CoZr32Te31 (Cm) | r2SCAN (remark: the magnetic order is undecided) | highest magnetic moment on any atom 1.39 μ_B | μ0M 0.00 T | absolute DOS spin polarization at EF 13 % | energy gain of the FM state over the most stable alternative spin configuration 1 meV per magnetic atom
high carnegieite (NaAlSiO4) | r2SCAN | computed Eg^dir 5.22 eV
AgGaTeSe(0 1 2) surface (I212121) | r2SCAN (remark: on (012), next to Ga and Se) | dissociative adsorption barrier of gas-phase H2 (r2SCAN) 0.782 eV | r2SCAN dissociative adsorption energy of H2 (adjacent fragments) 0.01 eV | transition-state (TS) energy for H2 splitting at the r2SCAN level 0.78 eV
Mg2MnPd6(0 0 1) surface (P42/mnm) | r2SCAN | γ_surf 1.48 J/m²
MgAu5Ga(1 1 1) surface (P4/mmm) | r2SCAN | γ_surf 0.85 J/m²
Bi4Se5S (C2/m) | r2SCAN+rVV10 | calculated density 7.04 g/cm^3 | signed distance to the hull of all other phases (positive above) 86 meV atom⁻¹ | cohesive energy 3.01 eV per atom
Cs2SeS (P21/c) | r2SCAN | mean atomic volume 43.7 Å3/atom
Co2MnGa (P4/mmm) | r2SCAN | ΔEf -0.19 eV per atom; vs experimental value: Co2MnGa (Fm-3m): formation enthalpy -120 kJ/mol (powder, 298 K, high-temperature direct synthesis calorimetry)